Computed values

We ran LDA on trigonal AlCuRbF6 [P312, #149] and found that its spin polarization around the Fermi energy is -100 % and its maximum atom-resolved spin moment is 0.735 Bohr magnetons.
When rhombohedral FeMgF6 [R-3, #148] is calculated with optPBE-vdW, the spin polarization around the Fermi energy is -100 % and the maximum atom-resolved spin moment is 1.691 Bohr magnetons.
When rhombohedral ZnSnEu3Te5 [R3m, #160] (under 0.5 GPa pressure) is calculated with PBEsol, the spin polarization around the Fermi energy is 93.00 % and the maximum atom-resolved spin moment is 6.845 Bohr magnetons.
We ran r2SCAN+rVV10 on trigonal Sn3V2S6Se4 [P3m1, #156] and found that its spin polarization around the Fermi energy is 69.32 % and its maximum atom-resolved spin moment is 1.400 Bohr magnetons.
We ran PBEsol on orthorhombic Ir2RbCs3Cl2Br10 [Pmm2, #25] (under 8 GPa pressure) (remark: doubtful: the smearing may have much effect on the result) and found that its spin polarization around the Fermi energy is -6.38 % and its maximum atom-resolved spin moment is 0.183 Bohr magnetons.
We ran r2SCAN on CrFe2S4 [Cm] and found that its spin polarization around the Fermi energy is 33.08 % and its maximum atom-resolved spin moment is 3.410 Bohr magnetons.
When hexagonal Al3Co6Y2B [P-6m2, #187] (under uniaxial strain of -3% in the [0001] direction) is calculated with r2SCAN (remark: doubtful), the spin polarization around the Fermi energy is -43.58 %, the strain energy Es is 7.333 meV/atom and the uniaxial stress (tension positive) is -5.425 GPa.
When orthorhombic vanadium dioxide [Cmcm, #63] ((001)-plane biaxial strain: +2.25%, cell clamped out of plane) is calculated with r2SCAN, the spin polarization around the Fermi energy is 99.94 % and the maximum atom-resolved spin moment is 1.756 Bohr magnetons.
We ran vdW-DF-cx on hexagonal AuMn4C2As [P-6m2, #187] and found that its spin polarization around the Fermi energy is -47.61 % and its maximum atom-resolved spin moment is 2.320 Bohr magnetons.
When monoclinic RuNaO3 [P21/m, #11] is calculated with PBEsol (remark: doubtful: two programs disagree under PBEsol), the spin polarization around the Fermi energy is 56.76 %.
We ran r2SCAN+rVV10 on tetragonal Ni9Co2Mn [P4/mmm, #123] (under 4 GPa pressure) and found that its spin polarization around the Fermi energy is -70.70 % and its maximum atom-resolved spin moment is 3.621 Bohr magnetons.
We ran PBEsol on pyrochlore Lu2V2O7 [Fd-3m] (at 6 GPa) and found that its spin polarization around the Fermi energy is 97.45 % and its maximum atom-resolved spin moment is 0.993 Bohr magnetons. As measured, Lu2V2O7 (Fd-3m) at ambient pressure has an ordered moment of 0.95 μB (powder, for V, 5 K, SQUID saturation moment per V).